When cubic Ag3 F1 O4 Se1 (P-43m) is calculated with r2SCAN, the volume is 14.8 Å³ per atom.
When rhombohedral Ga1 In1 S2 Se1 (R3m) is calculated with r²SCAN+rVV10, the mass that the first step takes up as O2 is 2.4 %.
We ran r2SCAN on cubic ScAu<sub>3</sub> intermetallic (Pm-3m) and found that its density is 14.40 g/cm³ and its states at Fermi level is 0.597 per eV per atom.
When TiV2O7 (Pa-3) is calculated with HSE06, the magnetic moment is 0.00 μB per atom.
When the (102) surface of Ag2F5 (P-1) is calculated with r2SCAN, the surface energy is 0.37 J/m².
When RbPO2F2 (Pnma) is calculated with r2SCAN, the bulk modulus is 19 GPa.
When orthorhombic Ga1 Sb1 Te1 (Pnma) is calculated with r²SCAN+rVV10, the shear modulus is 10 GPa and the Young's modulus is 25 GPa.
We ran r²SCAN+DMFT at 600 K, paramagnetic on orthorhombic CaRuO<sub>3</sub> (calcium ruthenium oxide) (Pnma) and found that its gap of the paramagnet by DMFT is 0.0 eV. In the lab, it shows a band gap of 0 eV (a metal, no gap).
When trigonal Er2 O2 Se1 (P-3m1) is calculated with HSE06, the density is 8.89 g/cm³ and the energy above competing phases is -78 meV/atom.
We ran r2SCAN on kyanite (Al<sub>2</sub>SiO<sub>5</sub>) and found that its bulk modulus is 192 GPa. In the lab, it shows a bulk modulus of 193 GPa (kyanite, isothermal, K' fixed at 4).
When SrMoF6 (C2/m) is calculated with r²SCAN+U, the density is 3.04 g/cm³ and the energy above competing phases is 13 meV/atom.
When orthorhombic LaNi<sub>2</sub>Al<sub>3</sub> intermetallic (Cmcm) is calculated with r²SCAN+DMFT at 600 K with a fixed double counting, paramagnetic, the paramagnet's gap by DMFT is 0.0 eV, the mass enhancement by DMFT is 1.10, the electronic heat capacity coefficient γ by DMFT, per formula unit is 7.2 mJ/(mol K²), the largest instantaneous local moment along one axis by DMFT is 0.94 μB and the paramagnet's largest lasting local moment along one axis by DMFT is 0.03 μB.
When WC-type HfS (P-6m2) is calculated with r2SCAN, the tensile strain at the peak stress is 36 % and the ideal tensile strength along c is 50.2 GPa.
When orthorhombic Sc<sub>7</sub>In<sub>3</sub>N<sub>2</sub> (scandium indium nitride) (Cmmm) is calculated with r2SCAN, the volume is 18.6 Å³ per atom.
We ran r2SCAN on rhombohedral Zr<sub>2</sub>Ni<sub>17</sub> intermetallic (R-3m) and found that its volume is 11.7 Å³ per atom.
We ran r²SCAN+rVV10 on the (100) face of monoclinic As4 S5 (P2<sub>1</sub>/m) and found that its surface energy is 0.16 J/m².
We ran the RPA on formation and cohesion (on r²SCAN's orbitals) on monoclinic B1 Mn1 Si1 (P2<sub>1</sub>/m) and found that its cohesive energy by the RPA is 4.43 eV per atom.
When Zr5N4 (I4/m) is calculated with r2SCAN, the density is 7.02 g/cm³, the energy above competing phases is 5 meV/atom, the cohesive energy is 7.04 eV/atom and the states at Fermi level is 0.51 per eV per atom.
We ran an optimally tuned hybrid with spin-orbit coupling on zinc-blende CuCl (F-43m) and found that its calculated band gap is 3.41 eV. As measured, CuCl (F-43m) has a band gap of 3.4 eV (direct).
We ran r2SCAN on the (02-21) surface of PdAu (R-3m) and found that its surface energy is 1.38 J/m².
We ran r2SCAN on tetragonal AgZn<sub>2</sub>AlO<sub>4</sub> (silver zinc aluminum oxide) (I-42m) and found that its density is 5.65 g/cm³, its energy above competing phases is 91 meV/atom and its cohesive energy is 4.41 eV/atom.
We ran r2SCAN on orthorhombic Ba<sub>2</sub>Sn<sub>2</sub>Bi intermetallic (Immm) and found that its formation energy is -0.72 eV per atom.
When cubic Ca<sub>3</sub>AsN is calculated with diffusion Monte Carlo on cohesion (with LDA's fixed nodes), the cohesive energy by diffusion Monte Carlo is 3.81 eV per atom.
We ran r2SCAN on Hf3GaN (Cmcm) and found that its bulk modulus is 170 GPa.
When Ca2ScSbO6 (P21/c) is calculated with r2SCAN, the volume is 12.2 Å³ per atom.
We ran r²SCAN+U on triclinic FeVMoO<sub>7</sub> (iron vanadium molybdenum oxide) (P-1) and found that its density is 3.63 g/cm³ and its energy above competing phases is 7 meV/atom.
We ran r2SCAN on orthorhombic Fe1 Mn1 O5 P1 (Pnma) and found that its formation energy is -2.14 eV per atom.
When orthorhombic Na<sub>2</sub>O<sub>2</sub> (sodium oxide) (Immm) is calculated with AFQMC on cohesion (against r²SCAN), the correction by AFQMC to the cohesive energy is 0.02 eV per atom.
When the (001) surface of Ti3Be2Si3 (Cmcm) is calculated with r2SCAN, the work function is 4.96 eV.
We ran r2SCAN on Sr3Al2N4 (Pnna) and found that its magnetic moment is 0.00 μB per atom.
When orthorhombic Bi<sub>2</sub>SiO<sub>5</sub> (Cmc2<sub>1</sub>) is calculated with r2SCAN, the shear modulus is 51 GPa and the Young's modulus is 125 GPa.
When orthorhombic Ba<sub>5</sub>Mn<sub>5</sub>O<sub>14</sub> (barium manganese oxide) (Ama2) is calculated with r2SCAN, the formation energy is -2.62 eV per atom.